Simulation summary

We ran PET-OMat-S (machine-learned potential) on MnP-type nickel monosilicide (-1% isotropic strain within the (001) plane) and found that its volume is 12 Å³/atom. In the lab, unstrained NiSi (Pnma) shows a volume of 12.10 Å³/atom (diffraction). We ran PBE+D3(BJ) on MnReS4 (P-1, #2) (-0.75% uniaxial deformation along [001]) and found that its lattice constant a is 6.186 Å, its lattice constant b is 6.213 Å, its lattice constant c is 6.285 Å, its density is 6.099 g/cm³, its mean distance to the nearest neighbour is 2.283 Å and its shortest distance from S to its first shell of neighbours is 2.232 Å. When aluminium tantalate (AlTaO4) (Pbcn, #60) is calculated with DFT (PBEsol), the volume is 10 Å³/atom. In experiments on AlTaO4 (Pbcn), the volume is 10.06 Å³/atom (diffraction). We ran DFT (PBEsol) on aluminum (Al) (P6/mmm, #191) and found that its volume is 17 Å³/atom. As measured, Al (Fm-3m) has a volume of 16.41 Å³/atom (diffraction). When MnCo2Pt3Ni2 (P4mm, #99) is calculated with MACE-MPA-0 (machine-learned potential), the shear modulus (Hill average) is 87.02 GPa, the Young's modulus (Hill average) is 226.2 GPa, the elastic constant C11 is 335.2 GPa, the elastic constant C12 is 85.39 GPa, the elastic constant C13 is 154.8 GPa and the elastic constant C33 is 237.3 GPa. When ordered RuGe0.5Si0.5 (Pmn2_1, #31) is calculated with PET-OMat-S (machine-learned potential), the formation energy is -0.4 eV/atom. We ran HSEsol on Pt2NCl (P-4m2, #115) (in the unit cell of Pt2NBr) (remark: doubtful: the step to a band edge, which was taken from another method's bands, may not hold here) and found that its calculated band gap is 0.0 eV. When MgI2O6 (P2_1, #4) (+4.5% [010]/[001] shear strain) is calculated with HSE06@PBE, the calculated band gap is 4.8 eV.